| Crystal | Space group | Case | Method | Remark | Result | observed |
|---|---|---|---|---|---|---|
| Si1 W1 | No. 198 | uniaxial [111] strain of +4.5%, laterally clamped | DFT (r2SCAN) | - | mean distance to the nearest neighbour 2.461 Å; shortest distance from Si to its first shell of neighbours 2.445 Å; longest distance from Si to its first shell of neighbours 3.130 Å | - |
| ordered Rb$_2$K$_{0.5}$Na$_{0.5}$As | No. 187 | - | DFT (PBEsol) | - | volume 37.4 Å³/atom | - |
| Ru2 V3 | No. 123 | -1% isotropic strain within the (110) plane | SevenNet-0 (machine-learned potential) | - | energy relative to the unstrained cell 2.221 meV/atom; mean in-plane stress, positive in tension -2.586 GPa | - |
| ZrNbZn6 | Amm2 | - | PET-MAD-S 1.6 (machine-learned potential) | - | volume 15.6 Å³/atom | - |
| C10H2Cl2O2S2 | C2/c | - | HSE06+D3 | - | calculated smallest direct gap 1.804 eV; hole mass (harmonic mean over directions) 2.198 m_e | - |
| C$_{22}$H$_{14}$N$_2$ | No. 14 | - | HSE06+D3 | - | calculated smallest direct gap 2.920 eV | - |
| Ag1 K5 O2 Se1 | No. 123 | -2% [001] uniaxial strain | HSE06+BSE | - | binding energy of the lowest direct exciton 1.333 eV | - |
| silicon tetrafluoride | No. 15 | (001) plane strained biaxially by +2%, remaining dimensions unchanged | r²SCAN+D3(BJ) | - | mean electron mass 0.64 m_e | - |
| AgAu2InBi2 | P-4m2 | - | DFT (PBEsol) | - | volume 24.7 Å³/atom | - |
| Al6 Mg1 Sc1 | No. 123 | - | DFT (PBEsol) | - | calculated band gap 0.00 eV | - |
| In2Se | C2/m | - | DFT (PBEsol) | - | lattice constant a 11.88 Å; lattice constant b 4.348 Å; lattice constant c 7.961 Å; density 6.511 g/cm³; mean distance to the nearest neighbour 2.814 Å; β of the conventional cell 130.1 ° | In2Se (phase not stated): density 6.17 g/cm³ |
| Fe3 Pt1 | No. 10 | - | DFT-LDA | - | density of states within about 0.2 eV of the Fermi level 0.868 states/eV per atom; mean Fermi velocity 3.261 10⁵ m/s; spin polarisation near the Fermi level -33.41 %; largest spin moment on one atom 2.641 μB | Fe3 Pt1 (ordered fcc, Pm-3m): ordered moment 2.7 μB (for Fe) |
| Nb6AgHg3 | Amm2 | - | DFT-LDA | - | density of states within about 0.2 eV of the Fermi level 0.596 states/eV per atom | - |
| Cd2 S1 Se2 Zn1 | No. 36 | +1.2% [100] uniaxial strain | r²SCAN50 | - | calculated band gap 4.51 eV | - |
| beta-InSe | P63/mmc | +2% uniaxial strain along [0001] | rVV10 | doubtful: the gap is so narrow that the bands may be crossed or inverted | calculated band gap 0.11 eV | unstrained InSe (P63/mmc): band gap 1.28 eV |
| C4H9NO3 | P212121 | - | r²SCAN+D4 | - | energy of formation -0.56 eV/atom | formation enthalpy -776.3 kJ/mol |
| Ge2 Ni2 Y1 | No. 139 | - | hybrid DFT (HSE06) | - | volume 15.9 Å³/atom | - |
| As2 Ba1 La1 Pd2 | No. 164 | - | hybrid DFT (HSE06) | - | calculated band gap 0.00 eV | - |
| O9 Pb1 Ti4 | No. 5 | with the lattice vectors of PbGe$_4$O$_9$ | optB88-vdW | - | calculated smallest direct gap 2.853 eV | - |
| Mg3HgAg2 | P4/mmm | - | hybrid DFT (HSE06) | doubtful: it includes the strain energy of another functional's geometry | energy of formation -0.24 eV/atom | - |
| SrPtAl2 | P21/m | - | DFT (r2SCAN) | - | energy of formation -0.89 eV/atom | - |
| C$_{26}$H$_{16}$Te$_2$ | No. 13 | - | HSE06+D3(BJ) | - | calculated band gap 2.83 eV | - |
| Al3 As4 Ga4 N3 | No. 44 | +3% isotropic strain within the (010) plane | DFT (PBEsol) | - | energy relative to the unstrained cell 16.91 meV/atom; mean in-plane stress, positive in tension 5.297 GPa | - |
| C2 N2 O6 S2 | No. 15 | at 4.5 GPa | PET-OMat-S+D3(BJ) (machine-learned potential) | - | volume 11.0 Å³/atom | - |
| NdNi10Ga3 | Fmm2 | - | DFT (PBE) | - | energy of formation -0.33 eV/atom | - |
| Mg2Cr2O7 | C2/m | spins parallel | BLYP+U | - | volume 12.5 Å³/atom | - |
| O6 Pt3 Tc1 | No. 65 | - | DFT (PBEsol) | - | elastic Debye temperature 318.8 K | - |
| Ga1 Pt1 V1 | No. 194 | - | hybrid DFT (HSE06) | not the ground state; doubtful | density of states within about 0.2 eV of the Fermi level 0.585 states/eV per atom | - |
| B19 TiAu | - | at 10 GPa | DFT (r2SCAN) | doubtful | net moment 0.53 μB/atom | - |
| Ag1 Cd2 Mg1 Te4 | No. 40 | - | PET-MAD-S 1.6 (machine-learned potential) | without LO-TO splitting | top optical phonon 245 cm-1 | - |
| monoclinic Ag3C6CsK2 | C2/m | on the lattice of RbK2Ag3C6 | hybrid DFT (HSE06) | - | calculated smallest direct gap 3.668 eV; hole mass (harmonic mean over directions) 0.974 m_e | - |
| ordered Sn$_2$PbS$_{0.5}$Te$_{2.5}$ | No. 156 | +1.5% [11$\bar{2}$0] uniaxial strain | MACE-MPA-0 (machine-learned potential) | - | volume 32.8 Å³/atom | - |